Calculated properties

When wurtzite AlSb [P63mc] is calculated with r2SCAN+rVV10, the V/N is 29.2 A^3/atom. Experimentally, AlSb (F-43m) has a volume of 28.86 Å³/atom (diffraction).

When ScIn3O6 [Ia-3] is calculated with DFT (r2SCAN), the V/N is 12.8 A^3/atom.

We ran hybrid DFT (HSE06) on Gd7HfV7SiO32 [I222] (remark: the magnetic order is undecided) and found that its net spin moment is 0.15 μ_B/atom.

When interstitial potassium in monoclinic ZrTe2O8 [No. 15] is calculated with r2SCAN, against HSE06's band edges, the E_C − E_D is 1.08 eV and the deepest defect energy level (above the VBM or below the CBM, whichever is closer) is 1.08 eV.

When the cubic RbBaScMoO6 (3 1 1) surface [No. 216] is calculated with DFT (r2SCAN) (remark: may be polar), the E_surf is 1.09 J/m2.

We ran DFT (r2SCAN) on a neutral oxygen-site vacancy in monoclinic SrHf(AsO4)2 [No. 12] and found that its change in net magnetic moment per vacancy is 0.00 Bohr magnetons.

We ran DFT (r2SCAN) on trigonal Mo3N3H [No. 164] and found that its V/N is 9.5 A^3/atom.

We ran r2SCAN+U+rVV10 on Cu2O [P21/m] and found that its ΔH_f is -0.53 eV per atom. Experimentally, Cu2O (Pn-3m) has a formation enthalpy of -167.5 kJ/mol (298 K).

We ran hybrid DFT (HSE06) on La4Hf3O12 [P-1] and found that its ΔH_f is -3.61 eV per atom.

We ran hybrid DFT (HSE06) on CdSn3O7 [P-1] and found that its ΔH_f is -1.52 eV per atom.

When monoclinic BaBi2O4 [No. 12] is calculated with r2SCAN+U, the net spin moment is 0.00 μ_B/atom.

When trigonal In2GaAs3 [No. 156] is calculated with hybrid DFT (HSE06), the theoretical E_g is 0.39 eV.

When orthorhombic nickel chromate [No. 63] is calculated with DFT (r2SCAN), the theoretical E_g is 1.66 eV.

When trigonal K2Ni2Si2O7 [No. 162] is calculated with r2SCAN+U, the bulk modulus K is 139 GPa.

When Ca2La2NiO6(O2) [P21/c] is calculated with the study of doping limits (r2SCAN, against HSE06's band edges), the VBM-referenced Fermi energy at the hole-doping limit is 0.98 eV.

We ran DFT (r2SCAN) on orthorhombic Sc3FeC4 [No. 71] and found that its net spin moment is 0.06 μ_B/atom.

When the monoclinic ordered InSb0.25As0.25P0.5 (2 3 0) surface [No. 7] is calculated with r2SCAN+rVV10, the E_surf is 0.64 J/m2.

When monoclinic Zr8Rh4Cu4InSn7 [No. 3] is calculated with DFT (r2SCAN), the G-modulus is 57 GPa and the E is 149 GPa.

We ran DFT (r2SCAN) on Ca3Ge2S2 [R-3m] and found that its G-modulus is 42 GPa and its E is 101 GPa.

We ran r2SCAN+rVV10 on Cs2Cu3Au3S4 [P-3m1] and found that its volumetric mass density is 6.08 g/cm3, its decomposition energy (negative if stable) is 60 meV atom⁻¹ and its atomisation energy per atom is 3.67 eV per atom.

We ran r2SCANh on monoclinic Zr2SnO5 [No. 14] and found that its theoretical E_g is 3.17 eV.

We ran DFT (r2SCAN) on rhombohedral Ca15CdIn31AlO64 [No. 160] and found that its ΔH_f is -2.24 eV per atom.

We ran r2SCAN+rVV10 on orthorhombic Sr11InSb9 [No. 45] and found that its ΔH_f is -1.23 eV per atom.

When monoclinic BaAg8S5 [No. 11] is calculated with r2SCAN+rVV10, the volumetric mass density is 6.75 g/cm3, the decomposition energy (negative if stable) is -18 meV atom⁻¹ and the atomisation energy per atom is 3.54 eV per atom.